First-principles data

| Formula | Symmetry | lab value | Functional | Result |
|---|---|---|---|---|
| Ag4HgGe2S7 | Cc | - | r²SCAN+rVV10, harmonic | lowest wavenumber of the cell-doubling phonons calculated with r2SCAN (negative if imaginary) 17 cm-1; ω_max(Γ) (r2SCAN, no LO-TO splitting) 421 cm-1; r2SCAN-calculated lowest optical vibrational frequency at Γ (minus sign for imaginary modes) 19 cm-1; centre of gravity of the r²SCAN vibrational density of states 179 cm-1; ZPVE (r²SCAN) 33.2 meV/atom; ω_upper/ω_lower of the lowest phonon gap (r2SCAN, 1 if none) 1.15 |
| Sr₂Pt₂Cd | Immm | - | r²SCAN+rVV10, harmonic | lowest wavenumber of the cell-doubling phonons calculated with r2SCAN (negative if imaginary) 25 cm-1; ω_max(Γ) (r2SCAN, no LO-TO splitting) 157 cm-1; r2SCAN-calculated lowest optical vibrational frequency at Γ (minus sign for imaginary modes) 78 cm-1; centre of gravity of the r²SCAN vibrational density of states 100 cm-1; ZPVE (r²SCAN) 18.5 meV/atom; top-to-bottom frequency ratio of the lowest-lying gap in the r2SCAN+vdW phonon spectrum (set to 1 in the absence of a gap) 1 |
| In₇AlAs₈ | F-43m | - | r²SCAN+rVV10, harmonic | lowest wavenumber of the cell-doubling phonons calculated with r2SCAN (negative if imaginary) 37 cm-1; ω_max(Γ) (r2SCAN, no LO-TO splitting) 322 cm-1; r2SCAN-calculated lowest optical vibrational frequency at Γ (minus sign for imaginary modes) 42 cm-1; centre of gravity of the r²SCAN vibrational density of states 158 cm-1; ZPVE (r²SCAN) 29.3 meV/atom; top-to-bottom frequency ratio of the lowest-lying gap in the r2SCAN+vdW phonon spectrum (set to 1 in the absence of a gap) 1.06 |
| Tb₅ZnTe₄ | I4/m | - | r²SCAN+rVV10, harmonic | lowest wavenumber of the cell-doubling phonons calculated with r2SCAN (negative if imaginary) 35 cm-1; ω_max(Γ) (r2SCAN, no LO-TO splitting) 173 cm-1; r2SCAN-calculated lowest optical vibrational frequency at Γ (minus sign for imaginary modes) 53 cm-1; centre of gravity of the r²SCAN vibrational density of states 108 cm-1; ZPVE (r²SCAN) 20.1 meV/atom; ω_upper/ω_lower of the lowest phonon gap (r2SCAN, 1 if none) 1.08 |
| Er₂SI₂ | R-3m | - | r²SCAN+rVV10, harmonic | lowest wavenumber of the cell-doubling phonons calculated with r2SCAN (negative if imaginary) 12 cm-1; ω_max(Γ) (r2SCAN, no LO-TO splitting) 328 cm-1; r2SCAN-calculated lowest optical vibrational frequency at Γ (minus sign for imaginary modes) 61 cm-1; centre of gravity of the r²SCAN vibrational density of states 139 cm-1; ZPVE (r²SCAN) 25.9 meV/atom; ω_upper/ω_lower of the lowest phonon gap (r2SCAN, 1 if none) 1.67 |
| Ba₃Zn₂Sb₄ | C2/m | - | r²SCAN+rVV10, harmonic | lowest wavenumber of the cell-doubling phonons calculated with r2SCAN (negative if imaginary) 31 cm-1; ω_max(Γ) (r2SCAN, no LO-TO splitting) 183 cm-1; r2SCAN-calculated lowest optical vibrational frequency at Γ (minus sign for imaginary modes) 51 cm-1; centre of gravity of the r²SCAN vibrational density of states 98 cm-1; ZPVE (r²SCAN) 18.2 meV/atom; ω_upper/ω_lower of the lowest phonon gap (r2SCAN, 1 if none) 1.15 |
| Ni3GaTe2 | P63/mmc | - | r²SCAN+rVV10, harmonic | lowest wavenumber of the cell-doubling phonons calculated with r2SCAN (negative if imaginary) 14 cm-1; ω_max(Γ) (r2SCAN, no LO-TO splitting) 319 cm-1; r2SCAN-calculated lowest optical vibrational frequency at Γ (minus sign for imaginary modes) 20 cm-1; centre of gravity of the r²SCAN vibrational density of states 160 cm-1; ZPVE (r²SCAN) 29.8 meV/atom; ω_upper/ω_lower of the lowest phonon gap (r2SCAN, 1 if none) 1.09 |
| PtTe₅ | P2/m | - | r²SCAN+rVV10, harmonic | lowest wavenumber of the cell-doubling phonons calculated with r2SCAN (negative if imaginary) 16 cm-1; ω_max(Γ) (r2SCAN, no LO-TO splitting) 162 cm-1; r2SCAN-calculated lowest optical vibrational frequency at Γ (minus sign for imaginary modes) 42 cm-1; centre of gravity of the r²SCAN vibrational density of states 103 cm-1; ZPVE (r²SCAN) 19.2 meV/atom; ω_upper/ω_lower of the lowest phonon gap (r2SCAN, 1 if none) 1 |
| Pb₃GeTe₄ | P4/mmm | - | r²SCAN+rVV10, harmonic | lowest wavenumber of the cell-doubling phonons calculated with r2SCAN (negative if imaginary) -112 cm-1; ω_max(Γ) (r2SCAN, no LO-TO splitting) 123 cm-1; r2SCAN-calculated lowest optical vibrational frequency at Γ (minus sign for imaginary modes) -113 cm-1; highest lattice vibrational frequency from the r2SCAN meta-GGA 142 cm-1; phonon ω_min (r2SCAN, negative if imaginary, else 0) -113 cm-1 |
| Li₃Zn₂Sn₄ | P6₃/mmc | - | r²SCAN+rVV10, harmonic | lowest wavenumber of the cell-doubling phonons calculated with r2SCAN (negative if imaginary) 16 cm-1; ω_max(Γ) (r2SCAN, no LO-TO splitting) 295 cm-1; r2SCAN-calculated lowest optical vibrational frequency at Γ (minus sign for imaginary modes) 29 cm-1; centre of gravity of the r²SCAN vibrational density of states 163 cm-1; ZPVE (r²SCAN) 30.2 meV/atom; ω_upper/ω_lower of the lowest phonon gap (r2SCAN, 1 if none) 1.14 |
| SrPtIn₄ | Cmcm | - | r²SCAN+rVV10, harmonic | lowest wavenumber of the cell-doubling phonons calculated with r2SCAN (negative if imaginary) 28 cm-1; ω_max(Γ) (r2SCAN, no LO-TO splitting) 180 cm-1; r2SCAN-calculated lowest optical vibrational frequency at Γ (minus sign for imaginary modes) 42 cm-1; centre of gravity of the r²SCAN vibrational density of states 102 cm-1; ZPVE (r²SCAN) 19.1 meV/atom; top-to-bottom frequency ratio of the lowest-lying gap in the r2SCAN+vdW phonon spectrum (set to 1 in the absence of a gap) 1 |
| La₅Sb₄Te | Immm | - | r²SCAN+rVV10, harmonic | lowest wavenumber of the cell-doubling phonons calculated with r2SCAN (negative if imaginary) 25 cm-1; ω_max(Γ) (r2SCAN, no LO-TO splitting) 141 cm-1; r2SCAN-calculated lowest optical vibrational frequency at Γ (minus sign for imaginary modes) 46 cm-1; centre of gravity of the r²SCAN vibrational density of states 105 cm-1; ZPVE (r²SCAN) 19.5 meV/atom; ω_upper/ω_lower of the lowest phonon gap (r2SCAN, 1 if none) 1 |
| titanium triselenide | P2₁/m | - | r²SCAN+rVV10, harmonic | lowest wavenumber of the cell-doubling phonons calculated with r2SCAN (negative if imaginary) 14 cm-1; ω_max(Γ) (r2SCAN, no LO-TO splitting) 336 cm-1; r2SCAN-calculated lowest optical vibrational frequency at Γ (minus sign for imaginary modes) 43 cm-1; centre of gravity of the r²SCAN vibrational density of states 168 cm-1; ZPVE (r²SCAN) 31.2 meV/atom; ω_upper/ω_lower of the lowest phonon gap (r2SCAN, 1 if none) 1.18 |
| C15 SrPt₂ | - | - | r²SCAN+rVV10, harmonic | lowest wavenumber of the cell-doubling phonons calculated with r2SCAN (negative if imaginary) 57 cm-1; ω_max(Γ) (r2SCAN, no LO-TO splitting) 197 cm-1; r2SCAN-calculated lowest optical vibrational frequency at Γ (minus sign for imaginary modes) 85 cm-1; centre of gravity of the r²SCAN vibrational density of states 115 cm-1; ZPVE (r²SCAN) 21.4 meV/atom; top-to-bottom frequency ratio of the lowest-lying gap in the r2SCAN+vdW phonon spectrum (set to 1 in the absence of a gap) 1 |
| zinc-blende ZnS | F-43m | highest zone-centre phonon = 278 cm⁻¹ (at 16 K, by Raman scattering) | r²SCAN+rVV10, harmonic | lowest wavenumber of the cell-doubling phonons calculated with r2SCAN (negative if imaginary) 70 cm-1; ω_max(Γ) (r2SCAN, no LO-TO splitting) 279 cm-1; r2SCAN-calculated lowest optical vibrational frequency at Γ (minus sign for imaginary modes) 279 cm-1; centre of gravity of the r²SCAN vibrational density of states 217 cm-1; ZPVE (r²SCAN) 40.4 meV/atom; ω_upper/ω_lower of the lowest phonon gap (r2SCAN, 1 if none) 1.3 |
| Tb5SnTe5 | C2/m | - | r²SCAN+rVV10, harmonic | lowest wavenumber of the cell-doubling phonons calculated with r2SCAN (negative if imaginary) 28 cm-1; ω_max(Γ) (r2SCAN, no LO-TO splitting) 159 cm-1; r2SCAN-calculated lowest optical vibrational frequency at Γ (minus sign for imaginary modes) 49 cm-1; centre of gravity of the r²SCAN vibrational density of states 104 cm-1; ZPVE (r²SCAN) 19.4 meV/atom; ω_upper/ω_lower of the lowest phonon gap (r2SCAN, 1 if none) 1 |
| La₃ZnSn₂ | Pnma | - | r²SCAN+rVV10, harmonic | lowest wavenumber of the cell-doubling phonons calculated with r2SCAN (negative if imaginary) 25 cm-1; ω_max(Γ) (r2SCAN, no LO-TO splitting) 177 cm-1; r2SCAN-calculated lowest optical vibrational frequency at Γ (minus sign for imaginary modes) 40 cm-1; centre of gravity of the r²SCAN vibrational density of states 102 cm-1; ZPVE (r²SCAN) 19.0 meV/atom; ω_upper/ω_lower of the lowest phonon gap (r2SCAN, 1 if none) 1.15 |
| Th₅SbTe₄ | P4/mmm | - | r²SCAN+rVV10, harmonic | lowest wavenumber of the cell-doubling phonons calculated with r2SCAN (negative if imaginary) 19 cm-1; ω_max(Γ) (r2SCAN, no LO-TO splitting) 136 cm-1; r2SCAN-calculated lowest optical vibrational frequency at Γ (minus sign for imaginary modes) 38 cm-1; centre of gravity of the r²SCAN vibrational density of states 101 cm-1; ZPVE (r²SCAN) 18.7 meV/atom; ω_upper/ω_lower of the lowest phonon gap (r2SCAN, 1 if none) 1 |
| SbSiTe₃ | R-3 | - | r²SCAN+rVV10, harmonic | lowest wavenumber of the cell-doubling phonons calculated with r2SCAN (negative if imaginary) 19 cm-1; ω_max(Γ) (r2SCAN, no LO-TO splitting) 497 cm-1; r2SCAN-calculated lowest optical vibrational frequency at Γ (minus sign for imaginary modes) 40 cm-1; centre of gravity of the r²SCAN vibrational density of states 139 cm-1; ZPVE (r²SCAN) 25.8 meV/atom; ω_upper/ω_lower of the lowest phonon gap (r2SCAN, 1 if none) 1.48 |
| CdGaSbTe | R3m | - | r²SCAN+rVV10, harmonic | lowest wavenumber of the cell-doubling phonons calculated with r2SCAN (negative if imaginary) 26 cm-1; ω_max(Γ) (r2SCAN, no LO-TO splitting) 211 cm-1; r2SCAN-calculated lowest optical vibrational frequency at Γ (minus sign for imaginary modes) 34 cm-1; centre of gravity of the r²SCAN vibrational density of states 123 cm-1; ZPVE (r²SCAN) 22.8 meV/atom; ω_upper/ω_lower of the lowest phonon gap (r2SCAN, 1 if none) 1.04 |
| ilmenite-type CuVO3 | R-3 | - | r²SCAN+rVV10, harmonic | lowest wavenumber of the cell-doubling phonons calculated with r2SCAN (negative if imaginary) 58 cm-1; ω_max(Γ) (r2SCAN, no LO-TO splitting) 712 cm-1; r2SCAN-calculated lowest optical vibrational frequency at Γ (minus sign for imaginary modes) 128 cm-1; centre of gravity of the r²SCAN vibrational density of states 358 cm-1; ZPVE (r²SCAN) 66.5 meV/atom; ω_upper/ω_lower of the lowest phonon gap (r2SCAN, 1 if none) 1.04 |
| AgIn₃Sb₂Te₂ | P-4m2 | - | r²SCAN+rVV10, harmonic | lowest wavenumber of the cell-doubling phonons calculated with r2SCAN (negative if imaginary) 20 cm-1; ω_max(Γ) (r2SCAN, no LO-TO splitting) 184 cm-1; r2SCAN-calculated lowest optical vibrational frequency at Γ (minus sign for imaginary modes) 26 cm-1; centre of gravity of the r²SCAN vibrational density of states 110 cm-1; ZPVE (r²SCAN) 20.4 meV/atom; ω_upper/ω_lower of the lowest phonon gap (r2SCAN, 1 if none) 1 |